Simulation summary

| crystal | space group | system | functional | result | lab value |
|---|---|---|---|---|---|
| SnSi$_4$C$_5$ | R3m | -0.5% biaxial strain in the (0001) plane | GFN1-xTB (tight binding) | orientationally averaged effective hole mass (harmonic average) 1.154 m₀; strain energy E$_s$ 0.911 meV atom⁻¹; avg. in-plane stress (+ = tension) -2.510 GPa | - |
| fcc cobalt | - | - | r²SCAN | incompressibility 210 GPa | bulk modulus 182 GPa (300 K) |
| Ba$_2$ZrTiO$_6$ | Fm$\bar{3}$m | +1% uniaxial strain along [001] | HSE06 | calculated E$_g$^dir 3.818 eV | - |
| BeGa$_2$O$_4$ | P2$_1$/m | - | GFN1-xTB (tight binding) | cell volume per atom 11.8 A^3/atom | - |